{"compound": "kesterite Cu2ZnSnSe4", "space_group": "I-4", "method": "B3LYP", "calculated largest gap near EF [eV]": 1.189, "calculated E_gap (HOMO-LUMO) [eV]": 1.189, "observed": "band gap 1.0 eV"}